Calculated properties

Na2Sn(SH)6 (R-3, no. 148) by HSE06 → calculated least direct gap 3.39 eV
CsTe2O6 (R-3m, no. 166) by HSE06 → calculated least direct gap 1.54 eV, calculated band gap with spin-orbit coupling 1.52 eV [measured: band gap 1.36 eV (powder, diffuse reflectance)]
antimony orthophosphate (P21/m, no. 11) by HSE06 → calculated least direct gap 5.97 eV, density 4.10 g/cm³, energy above competing phases -73 meV/atom [measured: density 4.45 g/cm³ (X-ray density)]
yttrium hafnate (Ama2, no. 40) by HSE06 → calculated least direct gap 5.57 eV, density 7.60 g/cm³, energy above competing phases 36 meV/atom
double perovskite NaSm2IrO6 by HSE06 (remark: 4f levels left out) → calculated least direct gap 1.35 eV
CaMgPCl (P63mc, no. 186) by HSE06 → calculated least direct gap 3.28 eV, density 2.21 g/cm³, energy above competing phases 63 meV/atom
Ba3Lu2O6 (I4/mmm, no. 139) by HSE06 → calculated least direct gap 3.87 eV, calculated band gap with spin-orbit coupling 3.87 eV
higher manganese silicide Mn4Si7 by HSE06 → calculated least direct gap 1.32 eV [measured: Mn4Si7 (P-4c2): smallest direct gap 0.9 eV (film, optical absorption)]
CuSbS3 (R-3, no. 148) by HSE06 → calculated least direct gap 0.93 eV
Li2ScInO4 (I-4m2, no. 119) by HSE06 → calculated least direct gap 5.03 eV
Er2CdS4 (Fd-3m) by HSE06 (remark: 4f levels left out) → calculated least direct gap 2.10 eV [measured: band gap 1.8 eV (spinel)]
calcium sulphite (P21/c, no. 14) by HSE06 → calculated least direct gap 4.63 eV
Pr2Te3O12 (P-3m1) by HSE06 (remark: 4f levels left out) → calculated least direct gap 4.12 eV
CsLa5Ge2Te4 (P-3m1, no. 164) by r²SCAN → calculated least direct gap 0.31 eV
digallium trisulfide (P42nm, no. 102) by HSEsol → calculated least direct gap 3.33 eV, density 3.12 g/cm³, energy above competing phases 92 meV/atom [measured: Ga2S3 (α): density 3.65 g/cm³; Ga2S3 (α, monoclinic, Cc): optical gap 3.44 eV]
Mg11Al2O2(NH)2(CN2)9Cl2 (P-3m1, no. 164) by HSE06 → calculated least direct gap 0.99 eV